Computed values

According to GGA-PBEsol, monoclinic HgZnS2 (space group Cm, #8) (ε_biax = +1.6% in the (001) plane) has an electron effective mass of 0.06 m_e.
At the PET-OMat-S (machine-learned potential) level, orthorhombic La2GaAl2As (space group Imm2, #44) (+2.4% biaxial strain in (001), no Poisson relaxation) shows an energy relative to the unstrained cell of 11.40 meV/atom and a mean in-plane stress, positive in tension of 3.000 GPa.
According to LDA, Na2CdGe (space group F-43m) (remark: doubtful) has a lowest optical phonon at the zone centre (negative if imaginary) of 114.2 cm⁻¹.
At the GGA-PBE level, In2CuSn (space group P21/m) shows a density of states within about 0.2 eV of the Fermi level of 0.395 states/eV per atom.
According to GGA-PBEsol, Rh2NiCu2Al5 (space group C2/m) (+1.6% uniaxial strain along [010], other dimensions held) has a mean distance to the nearest neighbour of 2.467 Å, a shortest distance from Rh to its first shell of neighbours of 2.533 Å and a longest distance from Rh to its first shell of neighbours of 3.014 Å.
According to r²SCAN, tetragonal LaNbSe4 (space group P-4m2, #115) (4.5 GPa) has a calculated band gap of 0.00 eV.
At the GGA-PBEsol level, α-NiS (space group P63/mmc) (+2.4% biaxial strain in the (11-20) plane, other dimensions held) (remark: doubtful) shows a mean Fermi velocity of 3.323 10⁵ m/s.
According to LDA, a sheet of WMoS4 has a lowest optical phonon at the zone centre (negative if imaginary) of 146.0 cm⁻¹.
At the GGA-PBE level, antifluorite Sr2Si shows a Poisson's ratio (Hill average) of 0.246, a longitudinal speed of sound in a polycrystal of 4.167 km/s, a transverse speed of sound in a polycrystal of 2.419 km/s and an elastic Debye temperature of 239.7 K.
According to r2SCAN+rVV10, 1T-NiTe2 (ε_biax = +2% in the (0001) plane) (remark: without LO-TO splitting) has a highest zone-center phonon of 212 cm-1.
According to GGA-PBEsol, In3Ga2AlAs6 (space group C2) has a volume of 25.3 Å³/atom.
According to GGA-PBE, rhombohedral Co3Mn2S2 (space group R-3m, #166) has a magnetic moment of 1.04 μB/atom.
According to GGA-PBE, Al3PAs2 (space group Imm2) has a hole mass (harmonic mean over directions) of 0.269 m_e, a shear modulus (Hill average) of 42.14 GPa, a Young's modulus (Hill average) of 105.8 GPa, a Poisson's ratio (Hill average) of 0.256 and a Vickers hardness (empirical estimate) of 6.363 GPa.
At the GGA-PBE level, MnP-type PtGe (space group Pnma) shows a lattice constant a of 5.832 Å, a lattice constant b of 3.753 Å, a lattice constant c of 6.164 Å, a density of 13.18 g/cm³ and a mean distance to the nearest neighbour of 2.512 Å. In the lab, it shows a = 5.732, b = 3.701, c = 6.088 Å (diffraction, on the paper's own axes).
At the GGA-PBE level, SrCaFe2Bi4 (space group P4mm) (remark: not the ground state; doubtful) shows a density of states within about 0.2 eV of the Fermi level of 0.896 states/eV per atom.
At the PBEsol+D3(BJ) level, rhombohedral In2GaAlS6 (space group R3, #146) (remark: doubtful: it includes the strain energy of another functional's geometry) shows a formation energy of -0.83 eV/atom.
At the MACE-MPA-0 (machine-learned potential) level, orthorhombic ZrO2 (space group Pnma, #62) shows an energy relative to the C2/m structure of 73.27 meV/atom.
According to PET-OMat-S (machine-learned potential), tetragonal Hf2TiVN4 (space group P4mm, #99) (uniaxial strain ∥ [100]: -3.6%, transverse dimensions constant) has an energy relative to the unstrained cell of 20.77 meV/atom and a uniaxial stress, positive in tension of -17.88 GPa.
According to PBEsol+D3(BJ), hexagonal ZnSnN2 (space group P-6m2, #187) (constrained to the ZnGeN2 lattice) has a density of states within about 0.2 eV of the Fermi level of 0.203 states/eV per atom.
At the LDA level, Ru (space group Fm-3m) shows a density of states within about 0.2 eV of the Fermi level of 1.023 states/eV per atom, a mean Fermi velocity of 7.146 10⁵ m/s, a shear modulus (Hill average) of 216.9 GPa, a Young's modulus (Hill average) of 542.4 GPa, an elastic constant C11 of 553.2 GPa and an elastic constant C12 of 266.1 GPa. Measurements on Ru (P63/mmc) find a shear modulus of 172.6 GPa and a Young's modulus of 414 GPa (annealed).
According to r²SCAN, orthorhombic In2Sb2PAs3 (space group Pmm2, #25) has a density of states within about 0.2 eV of the Fermi level of 0.233 states/eV per atom.
At the r²SCAN level, PtNi4CuAl6 (space group Pm) (+1% uniaxial strain along [010]) shows a calculated band gap of 0.00 eV.
At the PET-OMat-S (machine-learned potential) level, monoclinic MgCo3O4 (space group P2/m, #10) (-3.6% uniaxial strain parallel to [010]) (remark: doubtful) shows an energy relative to the unstrained cell of 9.117 meV/atom and a uniaxial stress, positive in tension of -8.371 GPa.
At the GGA-PBE level, tetragonal Fe2Co2MnNi (space group P4/mmm, #123) shows a magnetic moment of 2.19 μB/atom.
At the HSEsol level, PbBeS2 (space group P3m1) shows a calculated band gap of 0.84 eV.
According to PBEsol+U, cubic ZnO (space group F-43m, #216) has a bulk modulus of 152 GPa. In the lab, ZnO (wurtzite (B4), P63mc) shows a bulk modulus of 144 GPa (ultrasonic pulse technique).
According to GGA-PBEsol, Fe2PtNi (space group I4/mmm) has a magnetic moment of 1.59 μB/atom.
According to PET-MAD-S 1.6+D3(BJ) (machine-learned potential), MgSnO2 (space group Pm) has a volume of 17.2 Å³/atom.
According to revPBE+D3(BJ), rhombohedral LiGaS2 (space group R3m, #160) has a hole mass (harmonic mean over directions) of 0.775 m_e.
According to r2SCAN+rVV10, orthorhombic HfZrN (space group Cmmm, #65) (ε_biax = -1.6% in the (100) plane) has a calculated band gap of 0.00 eV.
According to HSE06, hexagonal WS2 (space group P63/mmc, #194) (2 GPa) has a calculated smallest direct gap of 2.393 eV. Measurements on WS2 (P63/mmc) at ambient pressure find a smallest direct gap of 1.98 eV (300 K, A exciton transition energy, exciton binding not added).
According to GGA-PBE, cubic V2Co21C6 (space group Fm-3m, #225) has a volume of 9.4 Å³/atom.